Simulation summary

Zn2Al2S5 in P21, #4 | r²SCAN | bulk modulus: 47 GPa
Ir2Pt2Cu in P-3m1, #164 | r²SCAN | bulk modulus: 281 GPa
CsScS2 in I-42d | r²SCAN | bulk modulus: 23 GPa
RbW18Mo8Bi4 in P4/mmm, #123 | r²SCAN | bulk modulus: 113 GPa
Zn3Ga10Ge3P16 in P-43n, #218 | r²SCAN | bulk modulus: 86 GPa
Pd4ZnAlI in P4/mmm, #123 | r²SCAN | bulk modulus: 79 GPa
Hf2V3N5 in C2/m, #12 | r²SCAN | bulk modulus: 250 GPa
Y12Hf15N28 in R-3m, #166 | GGA-PBEsol | bulk modulus: 224 GPa
K4AgAsSe in R3m, #160 | r²SCAN+rVV10 | bulk modulus: 19 GPa
Bi2Co2O7 in Fd-3m, #227 | r²SCAN | bulk modulus: 200 GPa
Zn2PbSi6As8 in P4332 | r²SCAN | bulk modulus: 54 GPa
Pr13In4As10 in Immm | r²SCAN+rVV10 | bulk modulus: 70 GPa
Cr2Al3SiC in Fd-3m, #227 | GGA-PBEsol | bulk modulus: 138 GPa
Ti6RhGa in Pmna, #53 | r²SCAN | bulk modulus: 133 GPa
PdPtS4 in P21/c, #14 | r²SCAN+rVV10 | bulk modulus: 53 GPa
ordered BeGe0.5Si0.5As2 in Pc, #7 | r²SCAN+rVV10 | bulk modulus: 82 GPa
Mn2FeRh3 in P-3m1, #164 | r²SCAN | bulk modulus: 198 GPa
CsBaMnCrN4 in Pbcm | r²SCAN | bulk modulus: 56 GPa
ScBO3 in C2/c | r²SCAN | bulk modulus: 140 GPa; vs expt.: ScBO3 (R-3c): bulk modulus 166 GPa (synchrotron powder XRD in a diamond anvil cell at room temperature)
Mg2RhTe3 in P63/mmc, #194 | r²SCAN | bulk modulus: 64 GPa
Zr3As in P42/n, #86 | r²SCAN | bulk modulus: 124 GPa
MgRe2N4 in P63/mmc, #194 | r²SCAN | bulk modulus: 207 GPa
Ga2AlP3 in Cc, #9 | r²SCAN | bulk modulus: 89 GPa
Ca5Ir2ICl in I4/mcm, #140 | GGA-PBEsol | bulk modulus: 40 GPa
Ba2V2O7 (barium pyrovanadate) in P-1, #2 | r²SCAN | bulk modulus: 47 GPa
RbBaTa2Nb3O9 in P4mm, #99 | r²SCAN | bulk modulus: 199 GPa
Zr3Ni2Si3 in Cmcm | r²SCAN | bulk modulus: 168 GPa
Sc16AuGe11 in P-4, #81 | r²SCAN | bulk modulus: 86 GPa
ordered InAs0.25P0.75 in Pmn21, #31 | r²SCAN+rVV10 | bulk modulus: 68 GPa
CaCu2O2 in I41/amd, #141 | r²SCAN | bulk modulus: 92 GPa
La4Al3O10 in I4/mmm, #139 | r²SCAN | bulk modulus: 195 GPa
Bi2GeTeO8 in P-1, #2 | r²SCAN | bulk modulus: 118 GPa